Simulation summary

Compound; Symmetry; Case; measured; Theory; Remark; Result
rock-salt InAs; -; -; InAs (phase not stated): band gap 0.36 eV (direct, approximate value); rSCAN; -; calculated bandgap 0.0 eV
Ag1 Au1 La2 Mg4(110); Amm2; 6.0 Å slab; -; r²SCAN; -; "⟨dNN⟩ 2.826 Å; separation of the film's two opposite outermost atomic planes 5.313 Å; min. internuclear distance 2.678 Å"
Ba1 Sb2; I4_1/amd; -; Ba1 Sb2 (P21/m): volume 35.13 Å³/atom (diffraction); MACE-MPA-0 (machine-learned potential); -; V/N 34 A^3/atom
Sb2 Se3; P2_1/c; atomically thin sheet, 2 monolayers; -; r2SCAN+D3(BJ); -; CBM effective mass 0.50 m_0
Ag1 Nb1 S4 Ta1; P3m1; atomically thin sheet, 1L nanosheet; -; MS-PBEl; doubtful; WF 5.8 eV
B1 Fe2 Si1 Y1(100); I4mm; 7.4 Å slab; -; MGGAC; -; magnetic moment per atom 0.8 Bohr magnetons per atom
ZrHgS2; R-3m; neutral Hg-on-Zr antisite, 28-atom cell, from the pure elements; -; r²SCAN; doubtful: it includes the strain energy of another functional's geometry; formation enthalpy 5.3 eV
Cu5 Ta1; -; (101)-oriented film, t_film ≈ 10 Å, surface ∥ parent {301}_tet, Ag replacing the outermost Cu; -; HSE06; -; calculated bandgap 0.0 eV
Al4 Co4 Rh2 Ru2 Ta1 Ti3; Fmm2; -; -; PBEsol; -; calculated bandgap 0.0 eV
Mo2 S3 Te5 V2; P3m1; -; -; r2SCAN+rVV10; -; "mean density of states in a window of roughly ±0.4 eV centred on EF 0.226 states/eV per atom; spin polarisation in the vicinity of the Fermi level 14.05 %; largest local magnetic moment (spin contribution) 1.220 μ_B"
Co1 Ga4 Ir3 Y2; P-4m2; -; -; HISS; -; mean density of states in a window of roughly ±0.4 eV centred on EF 0.338 states/eV per atom
Hf3 Si1; -; (111)-oriented film, ~7 Å thick, outermost Hf replaced by Ni; -; HSE06; doubtful: this k-mesh is coarse for a metal; WF 4.5 eV
Cr2Ni9Sn; P4/mmm; neutral Ni vacancy (site 4 of 4), 48-atom cell, from the pure elements; -; PBEsol; -; formation enthalpy 1.6 eV
Co1 Pt1 Se4; -; Ga at the Co position in a sheet, on 1 of 6 sublattice sites; -; HSE06; -; mean density of states in a window of roughly ±0.4 eV centred on EF 0.359 states/eV per atom
TaSi2; P3112; Mo substituting for Si, 1 in 18; -; r2SCAN+SOC; -; mean density of states in a window of roughly ±0.4 eV centred on EF 0.329 states/eV per atom
BeLa3AlS7; P63; P substituting for S (site 1 of 3), 1 in 28; -; r²SCAN; -; "M_tot per cell 1 μ_B; largest local magnetic moment (spin contribution) 0.314 μ_B"